First-principles data

crystal; space group; system; experiment; functional; remark; result
lithium indium oxide (LiInO2); No. 33; at p = 4 GPa; -; DFT (PBE); -; "density 5.069 g/cm3; mean nearest-neighbour (NN) spacing 1.972 Å; closest interatomic contact involving indium 2.051 Å"
C2 Si1 W1; No. 156; P3m1-type order, 12% pairs of dissimilar atoms; -; DFT (PBEsol); -; "density 8.550 g/cm3; mean nearest-neighbour (NN) spacing 1.942 Å; unit-cell parameter a 3.095 Å; c 22.09 Å"
ordered MgCuS1.25Se0.75; No. 160; -; -; DFT (PBEsol); -; "density 3.752 g/cm3; mean nearest-neighbour (NN) spacing 2.336 Å; unit-cell parameter a 3.856 Å; c 77.19 Å; avg. NN distance at the Cu site (4 neighbors) 2.308 Å"
ordered CdSe0.25Te0.75; No. 8; -; -; DFT (PBEsol); -; "density 5.772 g/cm3; mean nearest-neighbour (NN) spacing 2.730 Å; unit-cell parameter a 16.75 Å; length of lattice vector b 4.527 Å; c 7.820 Å; conventional-cell β 117.8 °"
ordered In0.5Al0.5Sb; No. 115; -; -; DFT (PBEsol); -; "density 5.026 g/cm3; mean nearest-neighbour (NN) spacing 2.716 Å; unit-cell parameter a 4.482 Å; c 6.336 Å; avg. NN distance at the Al site (4 neighbors) 2.687 Å"
KRbAu2O4; Amm2; -; -; DFT (PBEsol); -; "density 5.902 g/cm3; mean nearest-neighbour (NN) spacing 2.183 Å; unit-cell parameter a 6.019 Å; length of lattice vector b 4.543 Å; c 11.99 Å; avg. NN distance at the K site (6 neighbors) 2.853 Å"
Ag1 In1 O1; No. 67; -; -; DFT (PBEsol); -; "density 7.211 g/cm3; mean nearest-neighbour (NN) spacing 2.140 Å; unit-cell parameter a 6.465 Å; length of lattice vector b 8.612 Å; c 3.949 Å; avg. NN distance at the Ag site (2 neighbors) 2.084 Å"
cubic potassium fluorosilicate; No. 225; biaxially strained by +1% in the (001) plane; unstrained K2SiF6 (cubic, Fm-3m): density 2.66 g/cm³; DFT (PBE); -; "density 2.545 g/cm3; mean nearest-neighbour (NN) spacing 1.992 Å; shortest bond length from Si to its first coordination sphere 1.715 Å; maximum first-shell bond length around silicon 1.719 Å; lattice strain Δd/d_0 of the (001) planes -0.837 %"
Ge1 Pb7; No. 215; -; -; DFT (PBE); -; "density 7.671 g/cm3; mean nearest-neighbour (NN) spacing 2.917 Å; unit-cell parameter a 6.908 Å; avg. NN distance at the Pb site (4 neighbors) 3.016 Å"
cubic diamond (carbon); -; uniaxial [001] strain of +1.5%; unstrained C (diamond, Fd-3m): density 3.514 g/cm³ (calculated from X-ray cell); DFT (PBE); -; "density 3.455 g/cm3; mean nearest-neighbour (NN) spacing 1.554 Å; shortest bond length from C to its first coordination sphere 1.554 Å; maximum first-shell bond length around carbon 1.554 Å; ⟨ε_⊥⟩ -0.147 %"
Cr1 Se3 Th1; No. 63; -; -; DFT (PBEsol); -; "density 8.010 g/cm3; mean nearest-neighbour (NN) spacing 2.625 Å; unit-cell parameter a 3.976 Å; length of lattice vector b 11.70 Å; c 9.287 Å; avg. NN distance at the Cr site (6 neighbors) 2.561 Å"
vanadium(III) oxide chloride (VOCl); No. 13; -; "a = 3.768, b = 3.29 Å (monoclinic low-temperature phase, P112/n, 2 K, monoclinic setting, neutron powder diffraction, on the paper's own axes); VOCl (FeOCl type, Pmmn): density 3.44 g/cm³ (298 K, pycnometer)"; rev-vdW-DF2; -; "density 3.676 g/cm3; mean nearest-neighbour (NN) spacing 2.074 Å; unit-cell parameter a 3.202 Å; length of lattice vector b 7.478 Å; c 4.985 Å; conventional-cell β 129.2 °"
ordered Ge0.75Sn0.25O2; No. 12; -; -; DFT (PBEsol); -; "density 6.374 g/cm3; mean nearest-neighbour (NN) spacing 1.907 Å; unit-cell parameter a 8.975 Å; length of lattice vector b 5.957 Å; c 4.528 Å; conventional-cell β 90.80 °"
P2 Ru2 Y1; No. 139; -; -; DFT (PBE); -; "density 7.455 g/cm3; mean nearest-neighbour (NN) spacing 2.502 Å; unit-cell parameter a 4.049 Å; c 9.593 Å; avg. NN distance at the Ru site (4 neighbors) 2.352 Å"
C14 Laves phase NbFe2; No. 194; -; a = 4.835, c = 7.88 Å (C14); DFT (PBE); -; "density 8.684 g/cm3; mean nearest-neighbour (NN) spacing 2.528 Å; unit-cell parameter a 4.799 Å; c 7.847 Å; avg. NN distance at the Nb site (16 neighbors) 2.845 Å"
Al4 Ni3 Pt1; No. 146; -; -; DFT (PBEsol); -; "density 7.815 g/cm3; mean nearest-neighbour (NN) spacing 2.426 Å; unit-cell parameter a 6.590 Å; c 8.120 Å; avg. NN distance at the Al site (13 neighbors) 2.680 Å"
Al1 B3 N6 Sc2; No. 156; -; -; r2SCAN+D3(BJ); -; "density 3.047 g/cm3; mean nearest-neighbour (NN) spacing 1.787 Å; unit-cell parameter a 2.700 Å; c 20.15 Å; first-shell ⟨d⟩ at the Sc site 2.111 Å"
NaCl-type tin monoselenide; -; -; "a = 6.02 Å (cF8); SnSe (orthorhombic distorted rock salt, Pnma): density 6.18 g/cm³ (300 K)"; DFT (PBE); -; "density 5.926 g/cm3; mean nearest-neighbour (NN) spacing 3.026 Å; unit-cell parameter a 6.051 Å; avg. NN distance at the Sn site (6 neighbors) 3.026 Å"
iron (Fe); No. 225; biaxially strained by +0.8% in the (001) plane; unstrained Fe (bcc, Im-3m): density 7.9 g/cm³ (298 K); DFT (PBEsol); doubtful; "density 9.344 g/cm3; mean nearest-neighbour (NN) spacing 2.406 Å; shortest bond length from Fe to its first coordination sphere 2.406 Å; maximum first-shell bond length around iron 2.425 Å; lattice strain Δd/d_0 of the (001) planes -0.799 %"
Cr1 N5 Nb4; No. 139; -; -; DFT (PBEsol); not the ground state; "density 8.046 g/cm3; mean nearest-neighbour (NN) spacing 2.121 Å; unit-cell parameter a 3.050 Å; c 21.90 Å; avg. NN distance at the Cr site (6 neighbors) 2.108 Å"
Al2 Ge1 Te4; No. 166; -; -; r2SCAN+D3(BJ); -; "density 5.468 g/cm3; mean nearest-neighbour (NN) spacing 2.728 Å; unit-cell parameter a 3.917 Å; c 43.67 Å; avg. NN distance at the Al site (3 neighbors) 2.664 Å"
BaSnZr2O6; P4/mmm; -; -; DFT (PBEsol); -; "density 6.158 g/cm3; mean nearest-neighbour (NN) spacing 2.246 Å; unit-cell parameter a 4.162 Å; c 8.318 Å; avg. NN distance at the Sn site (12 neighbors) 2.933 Å"
Ca1 F4 Mg1; No. 31; -; -; DFT (PBE); -; "density 3.338 g/cm3; mean nearest-neighbour (NN) spacing 2.118 Å; unit-cell parameter a 3.569 Å; length of lattice vector b 5.813 Å; c 6.732 Å; avg. NN distance at the Ca site (9 neighbors) 2.413 Å"
Li2 Mg1 Sn1 Y2; No. 187; -; -; DFT (PBE); -; "density 3.791 g/cm3; mean nearest-neighbour (NN) spacing 2.945 Å; unit-cell parameter a 4.802 Å; c 7.343 Å; first-shell ⟨d⟩ at the Li site 3.081 Å"